Computed values

Task: estimate the DFT (r2SCAN) result for BaPd₂As₂ (barium palladium arsenide) (I4/mmm).
Answer: V/N 22.2 Å³ per atom

Task: estimate the DFT (r2SCAN) result for NaZnScF₆ (sodium zinc scandium fluoride) (R3).
Answer: theoretical density 3.39 g cm⁻³ and cohesion energy 4.72 eV atom⁻¹

Task: estimate the DFT (r2SCAN) result for KCu₂O₂ (potassium copper oxide) (Cmcm) (remark: the magnetic order is undecided).
Answer: highest magnetic moment on any atom 0.58 μB, Js 0.00 T and energetic preference for ferromagnetism over the lowest-lying alternative ordering 0.0 meV per magnetic atom

Q: What does DFT (PBE) give for tin(II) sulfide (Immm)?
A: The V/N is 25.4 Å³ per atom.
As measured, SnS (Pnma) has a volume of 24.54 Å³/atom (diffraction).

Task: estimate the DFT (r2SCAN) result for KNaPt4Si2 (P4/mmm) (no spin).
Answer: formation energy per atom -0.42 eV atom⁻¹

Task: estimate the DD-RSH-CAM with spin-orbit coupling result for Rb₂TlInH₄ (rubidium thallium indium hydride) (Amm2).
Answer: calculated DD-RSH-CAM direct–fundamental gap difference Eg,dir − Eg 0.02 eV

Task: estimate the hybrid DFT (HSE06) result for defect chalcopyrite In₂HgTe₄ (I4̄).
Answer: HSE06 bulk modulus 24 GPa, elastic shear modulus μ at the HSE06 level 14 GPa and Young's modulus E from the HSE06 hybrid functional 35 GPa
As measured, In2HgTe4 (defect stannite, I-42m) has a bulk modulus of 29.9 GPa (single crystal, ultrasonic pulse superposition).

Q: What does r2SCAN+rVV10 give for KZnP (potassium zinc phosphide) (P6₃/mmc)?
A: The theoretical density is 3.16 g cm⁻³, the energy above the lowest-energy combination of other phases is -103 meV atom⁻¹ and the cohesion energy is 2.63 eV atom⁻¹.

Task: estimate the hybrid DFT (HSE06) result for AuCsTeS₂ (C2/c).
Answer: calculated lowest direct bandgap 2.45 eV

Task: estimate the DFT (r2SCAN) result for NaNi2FeO6 (P1) (remark: the magnetic order is undecided).
Answer: magnetic moment 0.00 μB per atom

Task: estimate the r2SCAN+U result for CoCr5O9 (P-1).
Answer: compression modulus 230 GPa

Task: estimate the r2SCAN+rVV10 result for MnPdPt2 (P4/mmm).
Answer: magnetic moment 1.18 μB per atom

Task: estimate the DFT (r2SCAN) result for L12 Ni₃Ti.
Answer: magnetic moment 0.00 μB per atom

Task: estimate the r2SCAN+rVV10 result for Mg2Fe2O5 (Cmcm).
Answer: calculated electronic band gap 1.10 eV

Q: What does hybrid DFT (HSE06) give for Cd₅Na₃K₂O₅F₅ (P4mm)?
A: The calculated lowest direct bandgap is 2.64 eV.

Q: What does DFT (PBE) give for CrSO₄F (C2/c)?
A: The formation energy per atom is -1.71 eV atom⁻¹.

Task: estimate the hybrid DFT (HSE06) result for RaAu₂SnTe₄ (radium gold tin telluride) (I222).
Answer: calculated electronic band gap 0.57 eV

Task: estimate the HSEsol result for Cu₂PdCl₄ (copper palladium chloride) (C2).
Answer: calculated lowest direct bandgap 1.47 eV, theoretical density 3.93 g cm⁻³ and energy above the lowest-energy combination of other phases 61 meV atom⁻¹

Q: What does DFT (r2SCAN) give for the Hf-Ti-Al compound HfTi₂Al (P4/mmm)?
A: The V/N is 17.8 Å³ per atom.

Task: estimate the DFT (r2SCAN) result for KAlBO₃F (P321).
Answer: calculated lowest direct bandgap 5.91 eV

Task: estimate the r2SCAN+D4 result for (C₄H₈O₂)(I₂) (C2/m).
Answer: magnetic moment 0.00 μB per atom

Task: estimate the DFT (r2SCAN) result for the Ta-Rh-Ir-Sn compound Ta₂RhIrSn₂ (I4̄2d).
Answer: theoretical density 12.61 g cm⁻³, energy above the lowest-energy combination of other phases -1 meV atom⁻¹ and cohesion energy 6.36 eV atom⁻¹

Task: estimate the PBEsol+DMFT at 600 K, paramagnetic result for MnPoBr₆ (R3) (double counting: following, kelvin: 600).
Answer: PM-state E_gap (DMFT) 2.7 eV, largest PM-state long-lived site magnetic moment along one axis calculated with DMFT 4.8 μB and largest equal-time local moment along one axis in DMFT 4.86 μB

Q: What does DFT (r2SCAN) give for LiTiVO5 (Aem2)?
A: The formation energy per atom is -2.78 eV atom⁻¹.